Calculated properties

Q: What does r2SCANh give for CaMgSe2 [No. 166]?
A: The E_f is -1.91 eV per atom.

Task: estimate the r2SCAN+rVV10 result for Cs4Bi2CdCl12 [No. 166].
Answer: E_f -1.82 eV per atom

Q: What does PBE give for BaIr4P12 [No. 204]?
A: The ρ is 7.77 g/cc, the energy relative to the most stable decomposition products is 68 meV/atom, the E_coh per atom is 4.96 eV per atom and the density of states at the Fermi level is 0.39 per eV per atom.

Q: What does r2SCAN give for Hf2OsZn [Fm-3m]?
A: The ρ is 14.52 g/cc, the energy relative to the most stable decomposition products is 65 meV/atom, the E_coh per atom is 6.02 eV per atom and the density of states at the Fermi level is 0.38 per eV per atom.

Q: What does r2SCAN give for Sn [P2/m]?
A: The magnetic moment per atom is 0.00 μB per atom.

Q: What does r2SCAN give for Ag2TcBr6 [No. 225]?
A: The ρ is 5.23 g/cc, the energy relative to the most stable decomposition products is 210 meV/atom and the E_coh per atom is 2.54 eV per atom.

Q: What does r2SCAN+rVV10 give for Cu2TaS4 [No. 121]?
A: The ρ is 4.85 g/cc, the energy relative to the most stable decomposition products is 106 meV/atom, the E_coh per atom is 4.76 eV per atom and the density of states at the Fermi level is 0.49 per eV per atom.

Task: estimate the PBEsol, harmonic result for LiRu3Si2 [No. 139].
Answer: lowest zone-centre optic phonon wavenumber calculated with PBEsol (negative when imaginary) 117 cm⁻¹, highest Γ-point phonon frequency without LO-TO splitting (PBEsol) 514 cm⁻¹, lowest phonon frequency at cell-doubling q-points (PBEsol, negative if imaginary) 66 cm⁻¹, GGA-PBEsol frequency of the leading phonon instability (negative, 0 if absent) 0 cm⁻¹, maximum phonon frequency (PBEsol) 515 cm⁻¹ and centroid of the PBEsol phonon density of states 271 cm⁻¹

Task: estimate the r2SCAN result for Sr3FeAlO7 [No. 107].
Answer: magnetic moment per atom 0.31 μB per atom

Q: What does r2SCAN+rVV10 give for MgIn2S2 [P-3m1]?
A: The ρ is 4.74 g/cc, the E_coh per atom is 3.51 eV per atom and the density of states at the Fermi level is 0.147 per eV per atom.

Task: estimate the r2SCAN+U result for BiCrO3 [No. 63].
Answer: calculated E_g^dir 2.42 eV

Task: estimate the r2SCAN+D4 result for SiI2ClF5 [No. 1].
Answer: energy relative to the most stable decomposition products 114 meV/atom

Task: estimate the r2SCAN result for ThNi2Pt3 [No. 44].
Answer: E_f -0.68 eV per atom

Task: estimate the r2SCAN+rVV10 result for CsPbCo2O6 [No. 149].
Answer: ρ 5.61 g/cc, energy relative to the most stable decomposition products 100 meV/atom and E_coh per atom 4.35 eV per atom

Q: What does rev-vdW-DF2 give for NaNbOBr4 [No. 5]?
A: The volume per atom is 26.0 A^3/atom.

Q: What does r2SCAN give for MoP4 [No. 12]?
A: The magnetic moment per atom is 0.00 μB per atom.

Task: estimate the HSE06 result for RbBr [No. 194].
Answer: calculated E_g^dir 5.18 eV
In the lab, RbBr (Fm-3m) shows a band gap of 7.7 eV (single crystal).

Task: estimate the r2SCAN result for Na2Au3Al [No. 166].
Answer: volume per atom 19.4 A^3/atom

Task: estimate the r2SCAN+U result for Na2Ni2F9 [No. 146].
Answer: volume per atom 11.8 A^3/atom

Q: What does r2SCAN give for FeCo2Ni [Pm-3m]?
A: The calculated energy gap is 0.00 eV.

Task: estimate the r2SCAN+rVV10 result for RbInSn2Br6 [Pmc21].
Answer: volume per atom 34.6 A^3/atom

Q: What does r2SCAN+rVV10 give for Ag2HgSnSe4 [Pmn21]?
A: The bulk modulus B is 45 GPa.

Q: What does r2SCAN+rVV10 give for CsCrBr3 [No. 12]?
A: The volume per atom is 31.2 A^3/atom.
When CsCrBr3 (P63mc) is measured, the volume is 32.44 Å³/atom (diffraction).

Task: estimate the r2SCAN+U result for V2O3F [P21].
Answer: magnetic moment per atom 0.50 μB per atom